First-principles data

formula & symmetry & case & functional & remark & result & lab value \\
\hline
CV$_3$ & #59 & neutral carbon vacancy, supercell size: 32 atoms & DFT-r2SCAN & - & mean outward NN displacement Δr around the defect -0.039 Å; maximum atomic displacement in the host lattice 0.153 Å & - \\
Ta8Sn & I4/mmm & (110) surface, 20.8 Å film & DFT (LDA) & - & E$_{vac}$ − E$_F$ 4.64 eV & - \\
CoMo$_2$Ni & #139 & neutral antisite cobalt on the molybdenum sublattice, supercell size: 32 atoms & DFT-PBEsol & - & DOS near E$_F$ (about ±0.4 eV) 0.973 states/eV per atom; spin polarization P close to the Fermi level 2.47 %; total magnetic moment per cell 6.061 μB; largest on-site spin moment 0.952 μB & - \\
PtSSe$_3$Zr & #8 & - & PET-OMat-S+D3(BJ) (machine-learned potential) & - & mean atomic volume 22.3 Å³/atom & - \\
AuGeLa & - & (11-20) film, ≈9-Å-thick layer with the outermost Au substituted by Cu, indices in the ordered crystal's lattice basis & DFT-HSE06 & - & calculated bandgap energy 0.00 eV & - \\
AsSe$_3$Tl & #4 & neutral antisite selenium on the arsenic sublattice, 40-atom cell, chemical potentials of the pure elements & DFT (LDA) & doubtful: it includes the strain energy of another functional's geometry & energy of formation 0.94 eV & - \\
BaPdSn$_3$ & - & (100) film, approximately 10 Å thick, with Ni on the outermost Pd sites & DFT (LDA) & doubtful & DOS near E$_F$ (about ±0.2 eV) 0.547 states/eV per atom & - \\
C$_2$Ge$_5$Si$_9$ & #25 & arsenic substituting for germanium (next to 1 C), 1 of 20 replaced & DFT-r2SCAN & - & DOS near E$_F$ (about ±0.4 eV) 0.090 states/eV per atom & - \\
Cd$_6$S$_3$Se$_2$Te$_5$Zn$_4$ & #6 & - & Stillinger-Weber (force field) & - & bulk modulus B 59 GPa & - \\
Ta3Nb5N12 & Pm & - & DFT-r2SCAN & - & mean bond length at the Ta site for 7-fold coordination 2.146 Å; mean bond length at the Nb site for 7-fold coordination 2.194 Å & - \\
Al$_3$Pt$_2$ & #164 & iron substituting for aluminum (6-fold site), 1 of 18 replaced & DFT-r2SCAN & - & DOS near E$_F$ (about ±0.4 eV) 0.226 states/eV per atom; spin polarization P close to the Fermi level -12.31 %; total magnetic moment per cell 3.641 μB; largest on-site spin moment 3.359 μB & - \\
Ni$_5$Pt$_6$Si & #65 & - & DFT (LDA) & - & DOS near E$_F$ (about ±0.4 eV) 1.413 states/eV per atom; spin polarization P close to the Fermi level -30.59 %; largest on-site spin moment 0.614 μB & - \\
TiVMoCo & F-43m & (110) surface, 8.4 Å film & DFT-PBEsol & - & E$_{vac}$ − E$_F$ 4.65 eV & - \\
TiSn3S8 & P2/m & - & DFT-r2SCAN & doubtful: it includes the strain energy of another functional's geometry & E$_f$ -0.72 eV atom⁻¹ & - \\
AlSe & #8 & - & r2SCAN+D4 & - & calculated bandgap energy 1.51 eV & - \\
Cl$_6$KV$_2$ & #162 & - & DFT-HSE06 & - & net magnetization 0.56 Bohr magnetons per atom & - \\
Ni3Sn-type AlLa$_3$ & #194 & - & DFT-r2SCAN & - & lattice parameter along the a axis 7.251 Å; c lattice constant 5.434 Å; ρ$_{calc}$ 5.955 g/cm^3; mean NN distance 3.292 Å; shortest interatomic distance 3.285 Å & a = 7.25 Å (polycrystal, X-ray diffraction), density = 5.971 g/cm³ (hexagonal, X-ray density) \\
SrIrZnSn & R3m & - & DFT-PBEsol & - & E$_f$ -0.38 eV atom⁻¹ & - \\
La5YIn6 & C2/m & neutral La vacancy (site 1 of 3), 24-atom cell, from the pure elements & DFT-PBEsol & doubtful: it relaxed to a cell whose proportions differ from the given one's by over 8% & energy of formation 1.86 eV & - \\
CaO$_3$Pb & #62 & (100) surface plane, t$_{film}$ = 5.9 Å & DFT-PBEsol & - & E$_{vac}$ − E$_{VBM}$ 5.75 eV & - \\
mullite-type Bi$_2$Fe$_4$O$_9$ & - & zinc substituting for bismuth, 1 of 4 replaced & r2SCAN+rVV10 & not the ground state & total magnetic moment per cell 39 μB; largest on-site spin moment 4.025 μB & - \\
MgS$_2$TeZn$_2$ & #44 & (100) surface plane, t$_{film}$ = 6.0 Å & PET-OMat-S (machine-learned potential) & - & surface energy 0.32 J/m2 & - \\
YPt2Ge & Pnma & - & vdW-DF-cx & - & DOS near E$_F$ (about ±0.4 eV) 0.359 states/eV per atom & - \\
Al$_2$GeLa$_8$ & #12 & (001) surface plane, t$_{film}$ = 20.1 Å & DFT-r2SCAN & - & surface energy 0.86 J/m2 & - \\
CsRbK2Ca4Sb4 & I4mm & - & HSEsol & - & calculated bandgap energy 2.00 eV & - \\
Cl$_6$Rb$_2$Te & #87 & - & DFT-r2SCAN & - & calculated largest spacing between adjacent energy levels near the Fermi level 2.809 eV; calculated occupied-unoccupied gap 2.809 eV & Cl6Rb2Te (Fm-3m): optical gap = 2.38 eV (300 K, diffuse reflectance) \\
RbAgS3 & C2/c & (001) surface, 3.5 Å film & HISS & - & calculated minimum vertical band gap 3.551 eV & - \\
LaO$_3$Y & #191 & (10$\bar{1}$1) surface plane, t$_{film}$ = 4.0 Å & DFT-HSE06 & - & CBM depth below vacuum 1.10 eV & - \\
In$_3$PdRh$_2$Y$_3$ & #189 & (10$\bar{1}$0) surface plane, t$_{film}$ = 19.4 Å & rev-vdW-DF2 & doubtful: it includes the strain energy of another functional's geometry & surface energy 1.43 J/m2 & - \\
lithium niobate-type GeO$_3$Zn & - & selenium substituting for zinc, 1 of 8 replaced & DFT-r2SCAN & - & lattice parameter along the a axis 5.043 Å; c lattice constant 13.12 Å; average distance from the dopant site to its 3 nearest neighbors 2.009 Å; relative variation of the volume per atom 1.600 % & - \\
Hf$_2$Ir$_3$Ru$_3$Sc$_3$Zr & #44 & - & DFT-r2SCAN & - & mean atomic volume 16.8 Å³/atom & - \\
CF$_2$N$_2$Sr$_2$ & #164 & (11$\bar{2}$0) surface plane, t$_{film}$ = 8.0 Å & HISS & - & CBM depth below vacuum 0.90 eV & - \\